When Ni2In-type Cs2Pt is calculated with optB86b-vdW, the average volume per atom is 44.4 Å³ per atom.
We ran r2SCAN+U on VWO4 (No. 2) (gap: HSE06, wavelength: 589, thickness: 500) and found that its computed Kane energy at the minimum direct band gap is 0.00 eV.
We ran r2SCAN on ZrTiRu3RhAlSi (No. 160) (temperature: 300) and found that its 4-phonon to total scattering rate ratio for heat-carrying modes (phonon BTE, r2SCAN, 300 K) is 3.0 % and its Λ50 at room temperature (phonon BTE, r2SCAN) is 37.9 nm.
We ran linear response in r2SCAN on MgPtGe (No. 62) and found that its electron-phonon coupling constant λ is 0.52.
We ran Boltzmann equation in PET-MAD, on a structure that the potential relaxed and DFT didn't on ZnNiO3 (R-3) (temperature: 300) and found that its proportion of lattice thermal conductivity due to interband phonon tunnelling at room temperature (Boltzmann transport, machine-learned interatomic potential) is 2.67 %, its τ_4ph⁻¹/τ_tot⁻¹ for heat-carrying phonons at room temperature (machine-learned potential, Boltzmann equation) is 8.8 %, its phonon MFP at 50% of cumulative κL at room temperature from the Boltzmann transport equation with an MLIP is 41.0 nm, its phonon thermal conductivity along a at room temperature from the BTE with MLIP force constants is 11.76 W/(m K), its lattice thermal conductivity κb at room temperature from BTE calculations with an ML potential is 11.76 W/(m K) and its c-axis phonon thermal conductivity κph at room temperature (Boltzmann transport equation, MLFF) is 8.16 W/(m K).
When Li2Al2Ta2O9 (No. 165) is calculated with r2SCAN, the mass density is 6.54 g/cc, the energy relative to competing phases is 85 meV/atom and the cohesive energy per atom is 6.42 eV/atom.
We ran HSE06 on Ag2MoO4 (Fd-3m) and found that its average volume per atom is 14.8 Å³ per atom. Measurements on it find a volume of 14.45 Å³/atom (298 K, diffraction).
We ran r2SCAN on Ti3Co2Cd (No. 227) and found that its bulk modulus B is 138 GPa.
We ran r2SCAN on CuRhTe2 (P-3m1) and found that its bulk modulus B is 99 GPa.
When Np2Fe3Co (No. 194) is calculated with r2SCAN, the average interband ε2 from 800 to 2500 nm is 52.4, the volume-normalized absorption cross-section of a small spherical particle in water, averaged over λ = 700–1350 nm is 3.5 μm² per μm³ and the volume-normalized absorption cross-section of a small spherical particle in water, averaged over λ = 400–700 nm is 10.8 μm² per μm³.
We ran r2SCAN on Y8CuP5S3 (No. 194) and found that its formation enthalpy is -1.94 eV/atom.
We ran Boltzmann equation in r2SCAN+rVV10 on Pb2TeSe (R-3m) (temperature: 300) and found that its average lattice thermal conductivity at room temperature from the Boltzmann transport equation with r2SCAN is 1.17 W/(m K), its minimum over directions of the lattice thermal conductivity κl at room temperature from r2SCAN Boltzmann transport is 1.12 W/(m K), its ratio of largest to smallest principal lattice thermal conductivity at room temperature from the phonon Boltzmann equation at the r²SCAN level is 1.13, its mean relative phonon linewidth at room temperature (BTE, r2SCAN) is 7.94 % and its coherence fraction κC/(κP + κC) at room temperature from r2SCAN BTE calculations is 18.49 %. Measurements on PbTe0.5Se0.5 (alloy, Fm-3m) find a thermal conductivity of 0.88 W/(m K) (295 K, less the electrons' part).
When BaZnSi (No. 129) is calculated with rev-vdW-DF2, the average volume per atom is 25.1 Å³ per atom. In experiments on BaZnSi (P63/mmc), the volume is 26.90 Å³/atom (diffraction).
When Dy6MoO12 (No. 14) is calculated with HSE06 (remark: 4f levels left out), the computed minimum direct band gap is 3.41 eV.
We ran r2SCAN+rVV10 on CaYbCdSb2 (No. 36) and found that its average volume per atom is 28.6 Å³ per atom.
When NaBi3 (Pmmm) is calculated with r2SCAN+rVV10, the formation enthalpy is -0.15 eV/atom.